Simulation summary

DFT-LDA run on monoclinic ordered MoS1.5Se0.5 (C2/m), 2D form, 2 monolayers finished: electron affinity = 4.51 eV
DFT (PBEsol) run on zinc-blende BP (F-43m), (110) surface, 6.4 Å film finished: electron affinity = 5.22 eV
PBE+D3(BJ) run on SnSiO4 (I41/amd), (110) surface, 7.0 Å film finished: electron affinity = 6.17 eV
HSE06@PBE run on monoclinic ordered AlP0.5Sb0.5 (Cm), (010) facet, 4.1-Å-thick slab finished: electron affinity = 3.46 eV
HSEsol run on Zn2PI, S substituting for P in a sheet, 1 in 9 (remark: doubtful) finished: electron affinity = 3.24 eV
HSE06+D3(BJ)-ATM run on WMoSe4 (Pmmn), sheet, 2 layers finished: electron affinity = 3.71 eV
vdW-DF-cx run on HfO2 (Pca21), (100) surface, 5.2 Å film finished: electron affinity = 3.24 eV; vs experiment: HfO2 (phase not stated): electron affinity = 2.7 eV
DFT-LDA run on trigonal ordered CdS0.5Se0.5 (P3m1), (11-20) facet, 4.2-Å-thick slab finished: electron affinity = 3.86 eV
r²SCAN+rVV10 run on rhombohedral Sb2SeTe2 (R-3m), 2D form, 2 monolayers finished: electron affinity = 4.65 eV
DFT (r2SCAN) run on cubic SrF2 (Fm-3m), (311) surface, 10.4 Å film finished: electron affinity = 1.03 eV
vdW-DF-cx run on AlGa5Se6, neutral Se-on-Ga antisite (SeGa) (site 3 of 3) in a sheet, calculated in a cell of 36 atoms (remark: doubtful) finished: electron affinity = 5.05 eV
HSE06@PBE run on cubic calcium fluoride (CaF2) (Fm-3m), (111) facet, 9.4-Å-thick slab finished: electron affinity = 1.10 eV
DFT-LDA run on hexagonal InScO3 (P6_3/mmc), (10-10) facet, 9.0-Å-thick slab finished: electron affinity = 4.74 eV
r²SCAN+D3(BJ) run on Bi2Sb2SeTeS4, sheet (remark: doubtful) finished: electron affinity = 4.70 eV
PBE+D3(BJ) run on beta-gallium(II) sulfide, 2D form, 3 monolayers finished: electron affinity = 3.97 eV
DFT (PBEsol) run on orthorhombic Cd2ZnTe3 (Imm2), (100) facet, 8.9-Å-thick slab finished: electron affinity = 3.71 eV
HSE06@PBE run on corundum-type indium oxide (R-3c), (0001) facet, 9.7-Å-thick slab finished: electron affinity = 4.90 eV; vs experiment: In2O3 (Ia-3): electron affinity = 4.5 eV
HSE06@PBE run on Si2CN4 (Aea2), (100) surface, 8.3 Å film finished: electron affinity = 2.36 eV
r²SCAN+D3(BJ) run on monoclinic Bi2InSbTe6 (Cm), 2D form, 1-layer slab (remark: doubtful) finished: electron affinity = 4.51 eV
DFT (r2SCAN) run on rocksalt tin selenide (Fm-3m), (001) facet, 6.0-Å-thick slab finished: electron affinity = 3.20 eV; vs experiment: SnSe (orthorhombic (GeS-type, Pnma)): electron affinity = 4.03 eV ((100) face, photoemission plus optical absorption)
PBE+D3 run on diamond-cubic germanium (Fd-3m), (111) facet, 19.5 Å slab, dangling bonds saturated with H finished: electron affinity = 4.17 eV
DFT (PBEsol) run on monoclinic MnSbS2Br (C2/m), (010) facet, 3.8-Å-thick slab finished: electron affinity = 4.32 eV
HSE06@PBE run on orthorhombic gold(III) oxide (Au2O3) (Fdd2), (010) facet, 9.6-Å-thick slab (remark: doubtful: the step to a band edge, which was taken from another method's bands, may not hold here) finished: electron affinity = 6.31 eV
DFT (PBE) run on SnGe2Te3 (Cm), (010) surface, 4.3 Å film finished: electron affinity = 4.12 eV
DFT (PBE) run on molybdenum disulfide (MoS2), 2D form finished: electron affinity = 4.17 eV
DFT (PBEsol) run on CdTe, (110) film, about 12 Å thick, with S for the outermost Te finished: electron affinity = 4.70 eV
r²SCAN+D3(BJ) run on orthorhombic calcium chloride (Pnnm), (010) facet, 9.7-Å-thick slab finished: electron affinity = 2.19 eV
DFT (r2SCAN) run on rocksalt magnesium sulfide (Fm-3m), (001) facet, 7.8-Å-thick slab finished: electron affinity = 2.45 eV
HSE06@PBE run on silicon phosphide (SiP), 2D form finished: electron affinity = 3.63 eV
DFT-LDA run on rocksalt potassium chloride (Fm-3m), (001) facet, 15.6-Å-thick slab finished: electron affinity = 1.40 eV; vs experiment: KCl (Fm-3m): electron affinity = 0.4 eV
DFT-LDA run on trigonal TiSSe (P-3m1), 2D form, 1-layer slab (remark: doubtful: the reference from which the result counts may be unsound) finished: electron affinity = 5.96 eV
DFT (PBE) run on monoclinic ordered PbS0.8Se0.2 (C2/m), (100) facet, 6.2-Å-thick slab finished: electron affinity = 3.94 eV